DFT results

Calculations on monoclinic TbPO4 (terbium phosphate) (No. 14) with r²SCAN yield a formation energy of -3.29 eV per atom. As measured, TbPO4 (I41/amd) has a formation enthalpy of -1969 kJ/mol (powder, 298.15 K, oxide-melt solution calorimetry).
With r²SCAN, we obtain for monoclinic Lu31YO32(O2)16 (No. 8) a formation energy of -3.20 eV per atom.
With r²SCAN, we obtain for tetragonal NbMn2Ni9 (No. 123) a formation energy of -0.19 eV per atom.
Calculations on tetragonal ScHfSb (No. 139) with r²SCAN+rVV10 yield a formation energy of -0.76 eV per atom.
Calculations on rhombohedral Li4Hf3S8 (No. 166) with r²SCAN+rVV10 yield a formation energy of -1.68 eV per atom.
With r²SCAN, we obtain for NiSbTe (P213) a formation energy of -0.20 eV per atom.
With r²SCAN+D4, we obtain for rhombohedral AgP3Se6 (No. 146) a formation energy of -0.08 eV per atom.
With r²SCAN, we obtain for rhombohedral KNaCl2 (No. 166) a formation energy of -2.15 eV per atom.
Calculations on Mg3ZnO4 (Pm-3m) with HSE06 yield a formation energy of -2.46 eV per atom.
With r²SCAN, we obtain for cubic HoZr3Ir2 (No. 227) a formation energy of -0.65 eV per atom.
Calculations on monoclinic Ba7Sr8MnO16 (No. 12) with r²SCAN yield a formation energy of -2.75 eV per atom.
Calculations on trigonal ScMgB (No. 164) with r²SCAN yield a formation energy of -0.45 eV per atom.